{"formula": "HfAl2PbO6", "sg": "P4/mmm", "xc": "GGA-PBE", "electron effective mass [electron masses]": 0.51}
{"formula": "cubic LAO", "sg": "Pm-3m", "case": "+1.6% biaxial strain in the (001) plane", "expt.": "unstrained LaAlO3 (perovskite, R-3c): density 6.532 g/cm³ (from unit-cell volume)", "xc": "GGA-PBEsol", "density [g/cm³]": 6.488, "mean distance to the nearest neighbour [Å]": 2.047, "shortest distance from O to its first shell of neighbours [Å]": 1.865, "longest distance from O to its first shell of neighbours [Å]": 1.916, "strain normal to the (001) plane [%]": -1.111}
{"formula": "Sn2KAsBr2", "sg": "P-6m2", "xc": "GGA-PBEsol", "lattice constant a [Å]": 4.167, "lattice constant c [Å]": 11.96, "density [g/cm³]": 4.722, "mean distance to the nearest neighbour [Å]": 3.064, "shortest distance from Sn to its first shell of neighbours [Å]": 2.933, "longest distance from Sn to its first shell of neighbours [Å]": 3.354}
{"formula": "Ga2NP", "sg": "P3m1", "xc": "GGA-PBE", "density of states within about 0.2 eV of the Fermi level [states/eV per atom]": 0.083}
{"formula": "AuNaH2O2", "sg": "Pm", "xc": "GGA-PBE", "density of states within about 0.2 eV of the Fermi level [states/eV per atom]": 0.109}
{"formula": "MoWS4", "case": "freestanding sheet, +3% uniaxial strain in its plane, at right angles to a shortest lattice vector", "xc": "vdW-DF", "electron affinity [eV]": 4.54}
{"formula": "ZnMgO2", "sg": "P3m1", "xc": "DFT-LDA", "volume [Å³ per atom]": 11.4}
{"formula": "KAs4O6Br", "sg": "P6/mmm", "case": "on the lattice of KAs4O6Cl", "xc": "HSE06@PBE", "calculated band gap [eV]": 4.03}
{"formula": "Hg4Se3Te", "sg": "Cm", "xc": "DFT-LDA", "formation energy [eV per atom]": -0.16}
{"formula": "ZnCdS2", "sg": "P-4m2", "case": "+2% uniaxial strain along [110]", "xc": "GLLB-SC", "electron effective mass [electron masses]": 0.19}
{"formula": "Zr2HfPb3O9", "sg": "Cmmm", "xc": "GGA-PBE", "remark": "doubtful: it includes the strain energy of another functional's geometry", "formation energy [eV per atom]": -2.49}
{"formula": "Si5C2Ge3", "sg": "I-4m2", "case": "+3% biaxial strain in the (001) plane", "xc": "GFN1-xTB (tight binding)", "volume [Å³ per atom]": 18.0}
{"formula": "NdAlSi", "sg": "I41md", "case": "+1.5% biaxial strain in the (001) plane", "expt.": "unstrained NdAlSi (noncentrosymmetric tetragonal I4_1md, I41md): saturation moment per atom 0.9667 μB (single crystal, in a saturating field, 2 K, magnetometry)", "xc": "GGA-PBE", "magnetic moment [μB per atom]": 1.14}
{"formula": "VSi", "sg": "Amm2", "case": "-1% uniaxial strain along [001]", "xc": "GGA-PBE", "calculated band gap [eV]": 0.00}
{"formula": "GaInN2", "sg": "P3m1", "case": "+2.4% uniaxial strain along [0001]", "xc": "GGA-PBEsol", "remark": "without LO-TO splitting", "highest zone-center phonon [cm⁻¹]": 627}
{"formula": "ScAuGe", "sg": "P63mc", "case": "+3% biaxial strain in the (11-20) plane", "xc": "SCAN", "remark": "doubtful: the average over energy may be far from the value at the Fermi level itself, and can even change the other way", "density of states within about 0.2 eV of the Fermi level [states/eV per atom]": 0.364}